L12 ZrRh₃ [Pm3̄m] (biaxially strained by +3.6% in the (111) plane, cell otherwise fixed) was studied in HSE03 (remark: without LO-TO splitting), where its top zone-centre optical mode equals 192 cm-1.
Within MACE-MPA-0+D3(BJ) (machine-learned potential), alpha-Sb₂Te₃ ([11̄00]–[112̄0] shear strain: +1.2%) (remark: without LO-TO splitting) is found to have a top zone-centre optical mode of 174 cm-1. In experiments on unstrained Sb2Te3 (rhombohedral, R-3m), the highest zone-centre phonon is 165 cm⁻¹ (Raman spectroscopy).